According to GGA-PBEsol, HfSnO4 in I41/a (at 12 GPa) has a volume of 11 Å³ per atom. According to GGA-PBEsol, BaSrRu2O6 in Fm-3m has a volume of 12 Å³ per atom. At the PET-MAD-S 1.6 (machine-learned potential) level, TiTaAl6 in P4/mmm (+0.5% biaxial strain in the (001) plane) shows a volume of 16 Å³ per atom. At the LDA level, BAlN2 in P3m1 shows a volume of 8 Å³ per atom. According to PET-MAD-S 1.6+D3(BJ) (machine-learned potential), ordered Mg0.5Zn0.5O in R3m (at 8 GPa) has a volume of 11 Å³ per atom. According to r²SCAN, GaAlAsBi in I212121 (+1% biaxial strain in the (001) plane) has a volume of 27 Å³ per atom. At the GGA-PBEsol level, MnFeGa2 in P4/mmm shows a volume of 13 Å³ per atom. At the LAK level, Heusler LiAg2Sn shows a volume of 20 Å³ per atom. As measured, it has a volume of 17.90 Å³/atom (293 K, diffraction). At the GGA-PBE level, RuPdSi2 in Pmn21 shows a volume of 14 Å³ per atom. According to PBE+U, EuPd2Bi2 in P4/nmm has a volume of 26 Å³ per atom. At the PET-OMAD-S (machine-learned potential) level, In2Al2N3P in Pmm2 (+1.5% uniaxial strain along [100]) shows a volume of 15 Å³ per atom. According to GGA-PBEsol, Zr2VRu3Si3 in Amm2 (-1% biaxial strain in the (001) plane) has a volume of 15 Å³ per atom.